Zn7MgSr3 [Cmcm] by r²SCAN -> density 4.52 g/cm³, energy above competing phases 29 meV/atom, cohesive energy 1.79 eV/atom, states at Fermi level 0.58 per eV per atom
Ga4ZnAs4S [R3m] by HSE06 -> calculated band gap 1.50 eV
Cd8Zn3TcTe12 [P1] by r2SCAN+rVV10 -> volume 32.7 Å³/atom
CdCu2GeSeS3 [Cm] by an optimally tuned hybrid with spin-orbit coupling -> calculated band gap 1.55 eV
β-GaLiO2 by r2SCAN for the defects, against the other code's G0W0 band edges -> p-type doping limit above G0W0's valence-band top 2.21 eV, n-type doping limit below G0W0's conduction-band bottom -0.16 eV
spinel Ga2ZnO4 [Fd-3m] by G0W0 with spin-orbit coupling -> calculated band gap 5.06 eV
InZnAsTe [Pmn21], start: r²SCAN by G₀W₀@r2SCAN -> least direct gap by G0W0 from r2SCAN 1.32 eV, excess of the least direct gap over the band gap by G0W0 from r2SCAN 0.00 eV
Cu8Sn [I4/mmm] by r2SCAN+rVV10 -> energy of formation 0.03 eV/atom
Sc2PdIn [P4/mmm], (110) surface by r²SCAN -> work function 3.76 eV
Al3AgLu2 [R-3m] by r²SCAN -> calculated band gap 0.00 eV
paraelectric LiNbO3 [R-3c] by r2SCAN+rVV10 -> density-of-states mass of the electrons 2.51 mₑ, density-of-states mass of the holes 7.42 mₑ, electrons' least distance to the next band, among the states near their edge 0.00 eV, electron mass in the lightest direction 0.51 mₑ, electron mass in the heaviest direction 0.76 mₑ, distance from the electrons' edge to the other spin's 0.00 eV
FeTaGe [Pnma] by r2SCAN+rVV10 -> calculated band gap 0.00 eV
hexagonal MgRbF3 by a hybrid's calculation of manganese's light (HSE06 ΔSCF on r2SCAN+U's structure, scaled to measurement) -> energy of Mn²⁺'s emission 2.175 eV
Y6Te5Se [C2/m] by r²SCAN -> energy of formation -1.61 eV/atom
Zn26PbO27 [F-43m] by HSE06 -> calculated band gap with spin-orbit coupling 1.57 eV, density 5.90 g/cm³, energy above competing phases 39 meV/atom
BiPbPd2 [Cm], (001) face by r²SCAN -> surface energy 0.52 J/m2